We ran PW91 on a fluorine dopant on a nitrogen site (F_{N}) (next to 1 Nb and 5 Zr) in orthorhombic Zr₃NbN₄ in Cmmm (1 in 16) and found that its mean density of states in a window of roughly ±0.4 eV centred on EF is 0.362 states/eV per atom.
We ran PBEsol on a (101)-oriented surface of tetragonal copper(II) oxide (CuO) in P4₂/mmc (5.1 Å film) and found that its mean density of states in a window of roughly ±0.2 eV centred on EF is 0.656 states/eV per atom.
When a (110)-oriented surface of zinc-blende SiSn (4.3 Å film, hydrogen-capped) is calculated with PBE, the electron affinity is 3.12 eV.
When a (112̄0)-oriented surface of rhombohedral Li₂Zn in R3m (5.7 Å film) is calculated with PBE, the mean nearest-neighbour (NN) spacing is 2.627 angstrom, the separation of the film's two opposite outermost atomic planes is 4.959 angstrom and the shortest interatomic distance d_min is 2.541 angstrom.
When a (112̄0)-oriented surface of rhombohedral Mg₂AsI in R3m (6.7 Å film) is calculated with PET-OMat-S (machine-learned potential), the E_surf is 0.29 J m⁻².
We ran r2SCAN on monoclinic SnGe₃O₈ in C2 and found that its mean nearest-neighbour (NN) distance of germanium for a coordination number of 4 is 1.748 angstrom.
When Sb substituting for Ge (site 1 of 2) in GeSi5 in Cm (16.7% Sb) is calculated with r2SCAN, the unit-cell edge length a is 10.79 angstrom, the cell parameter along the b axis is 3.914 angstrom, the c-axis length is 12.66 angstrom, the average of the 4 shortest interatomic distances from the doping site is 2.581 angstrom and the relative change in volume per atom is 1.163 %.
We ran RPBE on a neutral vacancy on the tungsten sublattice (V_{W}) in trigonal Nb₂WCN₂ in P3m1 (24-atom cell, from the pure elements) (remark: doubtful: it includes the strain energy of another functional's geometry) and found that its formation energy is 4.75 eV.
We ran HSE06@PBE on trigonal Mo₂S₃Se in P3m1 (remark: doubtful: the step to a band edge, which was taken from another method's bands, may not hold here) and found that its calculated widest band gap in the vicinity of the Fermi level is 1.204 eV and its calculated energy gap between occupied and unoccupied states is 1.204 eV. As measured, Mo2S3Se (alloy, P63/mmc) has an optical gap of 1.79 eV (1 layer, photoluminescence).
We ran SevenNet-0 (machine-learned potential) on orthorhombic digold trioxide (Au₂O₃) in Fdd2 and found that its V/N is 14.2 A^3/atom. In experiments on it, the volume is 12.95 Å³/atom (diffraction).
We ran PBE on a neutral vacancy on the germanium sublattice (V_{Ge}) in rhombohedral Co₄GeSi₃ in R3 (32-atom cell) and found that its average outward breathing displacement of the defect's nearest neighbours is -0.051 angstrom and its max. displacement of host atoms is 0.124 angstrom.
We ran PBE on a neutral Cu-on-Al antisite in CuCoAl2 in P4/mmm (32-atom cell, from the pure elements) (remark: doubtful: it includes the strain energy of another functional's geometry) and found that its formation energy is 0.72 eV.
We ran PBE on a (110)-oriented surface of monoclinic K₃GaP₂ in C2/c (7.3 Å film) and found that its electron affinity is 2.33 eV.
When a fluorine dopant on an oxygen site (F_{O}) (site 3 of 4) in rhombohedral SrCaIr₃O₈ in R3m (1 in 16) is calculated with PBEsol, the ΔE_sub is -0.38 eV.
When an arsenic dopant on a germanium site (As_{Ge}) (next to 2 Pb and 2 Si) in orthorhombic PbSi₂Ge₃ in Imm2 (6.67% As) is calculated with r2SCAN, the mean density of states in a window of roughly ±0.4 eV centred on EF is 0.144 states/eV per atom.
When a (010)-oriented surface of monoclinic Li₂Ga₂Se₃S in Cm (5.9 Å film) is calculated with PBEsol, the calculated minimum direct band gap is 1.530 eV.
We ran GFN1-xTB (tight binding) on orthorhombic SiGe in Cmc2₁ and found that its V/N is 23.2 A^3/atom.
We ran PBEsol+D3 on Al3PSb2 in Imm2 (remark: doubtful: it includes the strain energy of another functional's geometry) and found that its ΔEf is -0.23 eV/atom.
When rhombohedral TiMoAl₁₀ in R3̄ is calculated with BLYP, the mean density of states in a window of roughly ±0.4 eV centred on EF is 0.397 states/eV per atom.
We ran HSE06 on monoclinic Na₂BiSbO₄ in C2 and found that its calculated electronic band gap is 2.03 eV.
We ran r2SCAN on the (110) surface of chalcopyrite CdGeP2 in I-42d (6.1 Å film) and found that its electron affinity is 4.74 eV. In the lab, CdGeP2 (chalcopyrite, I-42d) shows an electron affinity of 3.98 eV.
When a (112̄0)-oriented surface of rhombohedral InGaS₃ in R3c (12.7 Å film) is calculated with HSE06@PBE, the electron affinity is 4.89 eV.
When a (010)-oriented surface of orthorhombic SnSi₃ in Fmm2 (19.3 Å film, hydrogen-capped) is calculated with rSCAN, the calculated electronic band gap is 0.59 eV.
When a (010) film of FeTe2 (about 9 Å thick) is calculated with PBE, the mean density of states in a window of roughly ±0.2 eV centred on EF is 0.939 states/eV per atom, the spin polarization around the Fermi energy is -41.77 % and the maximum site-projected spin moment is 1.476 μ_B.
When a (0001)-oriented surface of h-BN-type magnesia (12.7 Å film) is calculated with revPBE+D3, the calculated minimum direct band gap is 3.442 eV. As measured, bulk MgO (NaCl type, Fm-3m) has a band gap of 8.0 eV.
When a (110)-oriented surface of beta-YDS (5.4 Å film) is calculated with PBE, the E_surf is 1.01 J m⁻².
When θ-Al2O3 in C2/m is calculated with PBE0@PBE, the calculated minimum direct band gap is 7.386 eV. As measured, Al2O3 (α (corundum), R-3c) has a band gap of 9.0 eV (approximate value).
When tetragonal FeNi₂ in I4/mmm is calculated with MEAM (force field), the bulk elastic modulus is 178 GPa.
When a (112̄0)-oriented surface of hexagonal HfNbN₂ in P6̄m2 (6.1 Å film) is calculated with PBE, the electron work function is 3.94 eV.
We ran r2SCAN on monoclinic Hf₄Zr₂TiIrSi₈ in Pm and found that its V/N is 16.4 A^3/atom.
We ran PBE on Mn substituting for Ge (site 1 of 2) in R8 Ge in R-3 (under +2.4% of biaxial strain in the (0001) plane, 6.25% Mn) and found that its unit-cell edge length a is 10.26 angstrom, its c-axis length is 5.671 angstrom, its average of the 4 shortest interatomic distances from the doping site is 2.550 angstrom and its relative change in volume per atom is -3.661 %.
When neutral copper on the platinum site (Cu_{Pt}) in monoclinic Ir₂PtCuAl₄ in Pm (32-atom cell) is calculated with PBE, the mean density of states in a window of roughly ±0.4 eV centred on EF is 0.442 states/eV per atom.